Simulation summary

HSE06@PBE gives potassium gold antimonide (K₃Au₃Sb₂) [R3̄m] (under uniaxial strain of -0.75% in the [0001] direction) a computed electronic band gap of 1.5 eV. PBE gives GeSi2C3 [P3m1] (on the lattice of SnSi2C3) an average nearest-neighbor distance of 1.982 Å and a mean distance between the germanium site and the 4 closest atoms of 2.044 Å. PBEsol predicts that Cs₂LiAsI₆ [P4/mmm] (+1% biaxial strain parallel to (001)) has a length of lattice vector a of 5.761 Å, a cell length c of 11.87 Å, a crystallographic density Dx of 4.677 g cm⁻³, an average nearest-neighbor distance of 3.060 Å, a shortest Li–X distance (X in the first shell) of 2.880 Å and a distance from lithium to the furthest atom in its first coordination sphere of 3.126 Å. PBE predicts that Zr2MoRh3 [R-3m] (+1.5% biaxial strain in the (0001) plane) has a length of lattice vector a of 5.425 Å, a cell length c of 12.26 Å, a crystallographic density Dx of 9.364 g cm⁻³, an average nearest-neighbor distance of 2.704 Å, a shortest Zr–X distance (X in the first shell) of 2.964 Å and a distance from zirconium to the furthest atom in its first coordination sphere of 3.272 Å. PET-OMat-S (machine-learned potential) predicts that gallium aluminum phosphide (Ga₅AlP₆) [Pm] (-3% biaxial strain parallel to (001)) has a volume per atom of 20 Å³/atom. PW91 gives α-B₂O₃ [P3₁21] an average electron effective mass of 1.64 m₀. PBEsol gives Ga2Al2B3As7 [I-4m2] (-2.4% uniaxial strain along [100]) a cell length c of 38.35 Å, a crystallographic density Dx of 4.860 g cm⁻³, an average nearest-neighbor distance of 2.233 Å, a shortest Ga–X distance (X in the first shell) of 2.381 Å, a distance from gallium to the furthest atom in its first coordination sphere of 2.394 Å and a strain averaged over the two transverse directions of 0.457 %. Experimentally, unstrained PbTiO3 (P4mm) has a volume of 12.62 Å³/atom (298 K, diffraction). PBE gives lead titanium oxide (PbTiO₃) [Amm2] (+0.75% biaxial strain parallel to (001)) a volume per atom of 13 Å³/atom. HSE06@PBE predicts that GeSnO₂ [Pmm2] has a computed electronic band gap of 1.2 eV. LDA predicts that InGaPAs [R3m] (-1.2% biaxial strain in the (0001) plane) has a minimum optical phonon frequency ω_min at the Γ point (imaginary modes negative) of 52.58 1/cm. PBE gives strontium aluminum tantalum oxide (Sr₂AlTaO₆) [P4/mmm] a computed minimum vertical band gap of 1.688 eV. In the lab, NbO2 (distorted rutile (tetragonal), I41/a) shows a band gap of 0.76 eV (film, 300 K, spectroscopic ellipsometry and absorption spectroscopy). HSE03 gives NbO2 [I41/a] a computed electronic band gap of 0.9 eV. PBE+D3(BJ) predicts that tetragonal K₂SnCl₆ [P4/mnc] (under uniaxial strain of +3% in the [001] direction) has a computed minimum vertical band gap of 2.851 eV. PBEsol gives Ba₄HfZrTi₂O₁₂ [Amm2] (+2% biaxial strain parallel to (100)) a computed electronic band gap of 2.3 eV. PBE predicts that indium aluminum nitride (In₆AlN₇) [C2/m] has a volume per atom of 12 Å³/atom. As measured, unstrained WO3 (P21/c) has a smallest direct gap of 3.5 eV (direct optical gap, photoelectrochemical). PBE predicts that alpha-WO₃ [P4/nmm] (under uniaxial strain of +3% in the [110] direction, other dimensions fixed) has a computed minimum vertical band gap of 0.557 eV. LDA gives IrCo₂ intermetallic [P3̄m1] a mean density of states in a window of roughly ±0.2 eV centred on EF of 1.004 states/eV per atom, a spin polarization ratio near the Fermi energy of -14.89 % and a highest spin moment of any atom of 1.578 μ_B. revPBE gives LiNiO₆Br [P312] an average electron effective mass of 1.74 m₀. PBEsol gives zirconium tin carbide (ZrSn₃C₄) [Pm] (at 3 GPa) a crystallographic density Dx of 6.981 g cm⁻³, an average nearest-neighbor distance of 1.952 Å and an average distance from the Sn site to its first coordination shell of 2.379 Å. r2SCAN predicts that indium aluminum nitride (InAl₃N₄) [Cm] has a hole effective mass (harmonic mean over directions) of 0.694 m₀. PBEsol gives a 2D sheet of tungsten sulfide (WS₂) (in-plane uniaxial ε = +2%, ⊥ shortest lattice translation, other dimensions kept constant) an average nearest-neighbor distance of 2.401 Å, a vertical distance between the top and bottom atoms of 3.113 Å, a shortest W–X distance (X in the first shell) of 2.401 Å and a distance from tungsten to the furthest atom in its first coordination sphere of 2.415 Å. PBEsol gives Ta3NbC4 [P4/mmm] a mean density of states in a window of roughly ±0.2 eV centred on EF of 0.336 states/eV per atom. PBE+D3(BJ) gives Janus SnSSe [P3m1] (remark: without LO-TO splitting) a highest-frequency Γ mode without LO–TO splitting of 307 1/cm. PBE predicts that open-framework Si (Si24) [Cmcm] has a relative energy E_rel (reference: I4̄3m structure) of 8.95 meV/atom.